Calculated properties

Crystal  Symmetry  Case  Functional  Remark  Volume per atom [Å³/atom]  expt.
SnSi$_2$Ge$_3$  P3m1  +2% uniaxial strain along [0001]  GFN1-xTB (tight binding)  -  24.8  -
Hg$_4$S$_2$SeTe  P3m1  -3% biaxial strain in the (11-20) plane  Stillinger-Weber (force field)  -  27.0  -
Sc$_2$ZnPb  P4/mmm  +3% uniaxial strain along [100]  PBEsol  -  20.6  -
δ-TiH$_2$  Fm$\bar{3}$m  +1.2% uniaxial strain along [111]  r2SCAN  -  7.1  unstrained TiH2 (Fm-3m): volume = 7.25 Å³/atom (diffraction)
Ag$_2$Se  Cmce  -  r2SCAN  -  20.8  Ag2Se (P212121): volume = 19.80 Å³/atom (diffraction)
Zr3SiO8  P2/m  -  rigid-ion Morse (force field)  -  11.7  -
NbWO$_5$  I4mm  at 4.5 GPa  PBEsol  -  17.7  -
TiO$_2$  P3$_1$21  -  PBE  -  20.2  TiO2 (P42/mnm): volume = 10.41 Å³/atom (diffraction)
Ga$_2$AlN$_3$  P3m1  -  PBEsol  -  11.4  -
WSTe  P$\bar{6}$m2  -  PBE+D3(BJ)  -  20.5  -
Cd$_2$SeTe  R3m  -1.5% biaxial strain in the (0001) plane  PET-OMat-S+D3(BJ) (machine-learned potential)  -  31.1  -
BaMnSb2  I4/mmm  +2.4% biaxial strain in the (001) plane  MACE-MPA-0 (machine-learned potential)  not the ground state  31.5  unstrained BaMnSb2 (I4/mmm): volume = 31.22 Å³/atom (diffraction)
InGaAlSb$_3$  Imm2  -  PBEsol  -  30.8  -
Rb$_2$NaInF$_6$  Fm$\bar{3}$m  -  PET-OMat-S (machine-learned potential)  -  17.3  -
TaMoSe$_4$  P$\bar{6}$m2  +1.6% uniaxial strain along [11-20]  rev-vdW-DF2  -  21.5  -
LaScO$_3$  C2/m  at 12 GPa  PBE  -  13.2  LaScO3 (Pnma) at ambient pressure: volume = 13.31 Å³/atom (diffraction)
Cd$_4$SSe$_2$Te  Cm  -3% uniaxial strain along [010]  PET-MAD-S 1.6 (machine-learned potential)  -  29.1  -
Pb$_8$SeTe$_7$  C2/m  +0.8% uniaxial strain along [010]  PET-MAD-S 1.6 (machine-learned potential)  -  34.5  -
Sn$_3$GeSe$_8$  P2/m  -  PBE+D3(BJ)  -  24.7  -
NaBiZr2O6  R3  -1% biaxial strain in the (10-10) plane  MACE-MPA-0+D3(BJ) (machine-learned potential)  -  13.7  -
LiCoF4  P21/c  -1% uniaxial strain along [100]  r2SCAN  not the ground state  10.6  unstrained LiCoF4 (P21/c): volume = 10.61 Å³/atom (diffraction)
Ti$_6$O  P$\bar{3}$1m  -  CHGNet 0.3.0 (machine-learned potential)  -  15.5  volume = 15.43 Å³/atom (diffraction)
Hg$_4$Te$_3$Se  P$\bar{4}$3m  -  LDA  -  32.2  -
indium gallium aluminum oxide (InGaAl2O6)  Cm  -  MACE-MPA-0 (machine-learned potential)  -  11.3  -
CuZn$_5$O$_6$  P3m1  -  MACE-MPA-0 (machine-learned potential)  -  12.3  -
hcp Cu  P6$_3$/mmc  -  PBEsol  -  11.2  Cu (Fm-3m): volume = 11.49 Å³/atom (180 K, diffraction)
Al2GaP3  Cc  -  PET-MAD-S 1.6 (machine-learned potential)  -  20.4  -
Si$_3$Ge$_2$Sn  Imm2  -  PBE  -  24.0  -
Pb$_2$BiTaO$_6$  I4/m  -  PBE  -  15.4  -
Ca$_3$Zr$_2$HfO$_9$  P$\bar{3}$m1  -  PBE  -  14.2  -
LaYAl$_2$O$_6$  I$\bar{4}$2m  -  PET-OMat-S (machine-learned potential)  -  10.7  -
Pb$_3$In$_2$O$_5$F$_2$  I4/mmm  -  SevenNet-l3i5 (machine-learned potential)  -  16.5  -